Simulation summary

| crystal | space group | system | experimental value | functional | volume [Å³/atom] |
|---|---|---|---|---|---|
| Cu3 Ir1 Zn8 | Pm-3m | - | - | PET-OMat-S (machine-learned potential) | 16.6 |
| Au1 Ce1 Ge1 | P6<sub>3</sub>mc | (11-20)-plane biaxial strain: -1.6% | unstrained Au1 Ce1 Ge1 (P63mc): volume = 22.79 Å³/atom (diffraction) | PET-OMat-S (machine-learned potential) | 22.5 |